[DFT (r2SCAN)] TiPt₆Ga (P4/mmm, no. 123): volume per atom = 15.0 Å³ per atom
[RPA, on RPBE's structures] (111)-oriented NiRhAs surface (P4/nmm, no. 129), sites: 1: RPA adsorption energy of H = -0.64 eV, adsorption energy of CO in the random phase approximation = -1.36 eV, E_ads(H) − E_ads(CO) (RPA) = 0.72 eV
[DFT (r2SCAN)] RhCuBe2 (P4/mmm): magnetization M = 0.00 μ_B/atom
[DFT (r2SCAN)] bixbyite-type Fe₂O₃: density ρ = 5.15 g/cc, energy relative to competing phases = 61 meV atom⁻¹, cohesive energy (E_coh) = 5.20 eV per atom; vs expt.: Fe2O3 (R-3c): cohesive energy = 5.04 eV per atom (heats of formation); Fe2O3 (hematite, R-3c): density = 5.27 g/cm³ (298 K)
[DFT (LDA)] (151)-oriented Nb₁₀C₇ surface (C2/m, no. 12): surface energy γ = 2.38 J/m²
[hybrid DFT (HSE06)] RuSi₂ (Cmce, no. 64): calculated minimum direct band gap = 1.14 eV
[DFT (r2SCAN)] (021̄)-oriented Mo₁₂CrSi₂₃ surface (P1, no. 1): surface energy γ = 2.04 J/m²
[G₀W₀@r2SCAN, before the exciton] Ti₄SnO₁₀ (P4₂/mnm, no. 136): one-shot GW bandgap before subtracting the exciton binding energy = 3.52 eV
[DFT (r2SCAN)] Gd₇InMo₁₂O₄₈ (Cm, no. 8): volume per atom = 17.1 Å³ per atom
[DFT-PBEsol] Cr₂AlC MAX phase (P6₃/mmc, no. 194): average linear CTE at room temperature from full quasi-harmonic PBEsol calculations = 7.6 ×10⁻⁶ K⁻¹, proportion of the positive thermal expansion contribution cancelled by negative-Grüneisen phonons at room temperature in PBEsol = 0.00 %; vs expt.: linear thermal expansion coefficient = 12.8 10⁻⁶/K (211 MAX phase, polycrystal, dilatometry)
[hybrid DFT (HSE06)] Li₄Ni₃Sn₅O₁₆ (P1, no. 1): calculated minimum direct band gap = 2.31 eV, density ρ = 5.77 g/cc, energy relative to competing phases = 17 meV atom⁻¹
[hybrid DFT (HSE06)] Au₂SnF₈ (P1̄, no. 2): calculated minimum direct band gap = 3.17 eV, calculated band-gap energy (incl. SOC) = 3.04 eV
[DFT (r2SCAN)] RuNbO₄ (C2/m, no. 12), neutral missing O atom: vacancy-induced Δμ_tot = 0.96 μB
[DFT (r2SCAN)] TiTaSnC (P6₃mc, no. 186): E_f = -0.61 eV per atom
[r2SCAN+U (on a learned potential's structures, which DFT didn't relax again where its forces were small, with any size correction from that potential's own relaxations)] Cu₂NiTeO₆ (I2₁2₁2₁, no. 24) (remark: here with no correction for the supercell's size): migration energy for vacancy-mediated O diffusion along the most favorable pathway = 1.60 eV
[hybrid DFT (HSE06)] WBe₄Cd₃Sn₈P₁₆ (I4̄, no. 82) (remark: without spin-orbit coupling): calculated band gap = 0.00 eV
[DFT (r2SCAN)] CrB-type CaSi: E_f = -0.61 eV per atom; vs expt.: formation enthalpy = -99.21 kJ/mol (powder, 298 K, Knudsen effusion mass spectrometry and microbalance)
[DFT (r2SCAN)] CaHf₂P₃ (P6₃/mmc, no. 194): magnetization M = 0.00 μ_B/atom
[DFT (r2SCAN)] NiAl₈Si₇O₂₈ (P1, no. 1): G = 80 GPa, Young's modulus E = 201 GPa
[DFT (r2SCAN)] Mg4NiSn (Immm), (011) surface, no spin: workfunction = 3.76 eV
[r2SCAN+D4] ZrS₃ (P2₁/m, no. 11): volume per atom = 21.1 Å³ per atom
[DFT (r2SCAN)] (0001)-oriented Y₆WO₁₂ surface (R3̄, no. 148): VBM depth below vacuum = 6.16 eV
[r2SCANh] OsSbTe (P2₁/c, no. 14): magnetization M = 0.00 μ_B/atom
[hybrid DFT (HSE06)] InGaTe₃ (Cc, no. 9): calculated band gap = 1.42 eV
[r2SCAN+rVV10] ErUTe₄ (Imm2, no. 44): E_f = -1.21 eV per atom
[hybrid DFT (HSE06)] zircon ScVO₄, elements: metals: lowest energy change on exchanging the positions of two dissimilar atoms = 5.42 eV
[r2SCAN+rVV10] KSn₂Se₄ (Cm, no. 8): density ρ = 4.33 g/cc, energy relative to competing phases = 16 meV atom⁻¹, cohesive energy (E_coh) = 3.35 eV per atom; vs expt.: KSn2Se4 (monoclinic): density = 4.38 g/cm³ (single crystal, calculated from X-ray cell)
[r2SCAN+rVV10] Cu₂ZnSiTe₂Se₂ (Fmm2, no. 42): E_f = -0.31 eV per atom
[DFT (r2SCAN)] LaAl2Ge2 (P-3m1): average energy of a set of vacancies = 0.87 eV
[DFT (r2SCAN)] (101)-oriented YNi₂Si surface (Pnma, no. 62), spin-unpolarized: workfunction = 2.91 eV
[DFT (r2SCAN)] (110)-oriented BaPdSi surface (P2₁3, no. 198): molecular H₂S adsorption energy (DFT, r2SCAN) = -0.70 eV
[r2SCAN+rVV10] As14Te13S8 (R-3): volume per atom = 26.0 Å³ per atom